DFT results

C4H9N7 [No. 11], at a pressure of 8 GPa by r²SCAN+D3(BJ) => maximum distance from H to its first-shell neighbors 1.074 Å, volume strain ε_V -22.32 %
Al3Ga4SbAs6 [No. 160] by HSE06 => ΔE_f -0.47 eV per atom
C10H5F5Fe [P21/m] by HSE06+D3 => a-axis lattice constant 6.726 Å, lattice parameter b 10.52 Å, volumetric mass density 1.997 g/cm³, mean nearest-neighbour distance 1.244 Å, conventional-cell β 111.6 degrees, minimum first-shell coordination distance d_min of H 1.077 Å [lab value: a = 6.632, b = 10.479, c = 7.011 Å (single crystal, 100 K, single-crystal X-ray diffraction, on the paper's own axes)]
SrN6 [No. 11], [100] axis strained uniaxially by +1.5% by r2SCAN => average volume per atom 14.4 Å³ per atom
SnW2Se4Te2 [No. 156] by LDA (remark: doubtful: it includes the strain energy of another functional's geometry) => ΔE_f -0.34 eV per atom
Hf2ZrCo9 [R-3m] by PBEsol => DOS near E_F (about ±0.4 eV) 1.509 states/eV per atom
Ni7Fe3 [No. 12], under biaxial strain of +4.5% in the (001) plane, other dimensions fixed by PBEsol => net spin moment 1.31 μ_B/atom [lab value: unstrained Fe0.3Ni0.7 (alloy, Fm-3m): saturation moment per atom = 1.26 μB (magnetisation)]
CdGeCl4 [No. 12] by LDA => computed minimum direct energy gap 3.045 eV
MoNi7 [P-6m2], +0.5% biaxial strain in the (0001) plane by PBEsol => computed bandgap energy 0.00 eV
Ni2Se3 [No. 166] by LDA (remark: doubtful: it includes the strain energy of another functional's geometry) => ΔE_f -0.27 eV per atom
Pb2B2SiO7 [No. 113], in the Ca2B2SiO7 lattice by HSE06 => computed bandgap energy 4.48 eV
TaZr4N4 [No. 87] by vdW-DF-cx (remark: doubtful: it includes the strain energy of another functional's geometry) => ΔE_f -1.91 eV per atom
TiPt2CoGe2 [P-6m2], at 3 GPa by PBEsol => net spin moment 0.13 μ_B/atom
Ni7Mn [No. 187] by BEEF-vdW => DOS near E_F (about ±0.2 eV) 1.388 states/eV per atom, electron spin polarization in an energy window around E_F -71.14 %, largest atomic spin magnetic moment 3.213 μB
AgC2N3 [Cmcm] by PET-MAD-S 1.6+D3(BJ) (machine-learned potential) => polycrystalline shear modulus in the Voigt-Reuss-Hill approximation 9.53 GPa, Hill Young's modulus E_H 25.17 GPa, Poisson's ratio (Voigt–Reuss–Hill average) 0.321, longitudinal sound speed in the polycrystalline material 3.192 km/s, transverse elastic wave velocity in the polycrystal 1.640 km/s, θ_D from elastic constants 229.2 K
TiSc8P6 [No. 148], at a pressure of 1.5 GPa by r2SCAN => C33 94.57 GPa, C44 61.64 GPa, Poisson's ratio (Voigt–Reuss–Hill average) 0.248, longitudinal sound speed in the polycrystalline material 6.567 km/s, transverse elastic wave velocity in the polycrystal 3.804 km/s, θ_D from elastic constants 464.7 K
VMnFeGa [F-43m], +2.4% uniaxial strain along [111] by r2SCAN (remark: doubtful) => DOS near E_F (about ±0.2 eV) 0.720 states/eV per atom, mean Fermi velocity ⟨v_F⟩ 2.382 10⁵ m/s, electron spin polarization in an energy window around E_F -25.19 %, largest atomic spin magnetic moment 3.548 μB, m_L (most magnetic element) 0.014 μB, strain energy 5.263 meV per atom
Al8Au [No. 139] by r2SCAN => average volume per atom 15.9 Å³ per atom
RhCr [No. 221] by WC (remark: doubtful: it includes the strain energy of another functional's geometry) => E − E(Pmma) 245.8 meV per atom
CsAsH4 [C2] by AFQMC => atomization energy per atom 2.191 eV per atom
Cd2CuV [No. 123], in the VCuGa2 lattice by r2SCAN (remark: doubtful: a control may not isolate what it is meant to, or may not be quite as described) => B_0 284 GPa
PtTaNbTe6 [Cm], +3% biaxial strain in the (001) plane by HSE06 => computed bandgap energy 0.00 eV
Sr4Al2Ge2BiAs [No. 6] by WC (remark: doubtful: it includes the strain energy of another functional's geometry) => ΔE_f -0.64 eV per atom
PdMn5 [No. 189] by PBEsol (remark: without LO-TO splitting) => highest phonon wavenumber at q = 0 (without LO–TO splitting) 287 cm^-1